First-principles data

Calculations on BaPbZr<sub>2</sub>O<sub>6</sub> (#25) (+1.5% (010) biaxial strain) with DFT-PBE yield a volume of 15.3 Å³ per atom.
With DFT-PBEsol, we obtain for HgLi2GeO4 (#20) (+1.5% uniaxial strain along [010]) a total energy per atom referenced to zero strain of 0.662 meV per atom and a uniaxial stress (tension positive) of 1.174 GPa.
Calculations on NaLiNb<sub>2</sub>O<sub>6</sub> (#146) with MACE-MPA-0+D3(BJ) (machine-learned potential) yield a volume of 12.1 Å³ per atom.
With PET-OMat-S+D3(BJ) (machine-learned potential), we obtain for ordered In<sub>0.5</sub>Al<sub>0.5</sub>Sb (#115) a G<sub>VRH</sub> of 21.57 GPa, a polycrystalline Young's modulus (Hill) of 55.88 GPa, a ΔE relative to P3m1 of -7.79 meV per atom, a Poisson's ratio (Voigt–Reuss–Hill average) of 0.295, a Vickers hardness (empirical model) of 3.257 GPa and a longitudinal sound velocity v<sub>l</sub> (polycrystalline) of 3.849 km/s.
With PBE+D3(BJ), we obtain for TaMoSe<sub>4</sub> (#187) (-1.5% (0001) biaxial strain) a volume of 20.0 Å³ per atom.
Calculations on YScSi2O7 (C2) (+2% biaxial strain in the (001) plane) with DFT-PBE yield a total energy per atom referenced to zero strain of 6.279 meV per atom and an average in-plane stress (σ<sub>xx</sub> + σ<sub>yy</sub>)/2 (tensile > 0) of 4.170 GPa.
With PET-OMAD-S (machine-learned potential), we obtain for ordered In<sub>0.625</sub>Ga<sub>0.375</sub>Te (#5) (+0.8% (100) biaxial strain) a volume of 29.8 Å³ per atom.
Calculations on Cu with DFT-PBE yield a volume of 12.1 Å³ per atom. In the lab, it shows a volume of 11.81 Å³/atom (diffraction).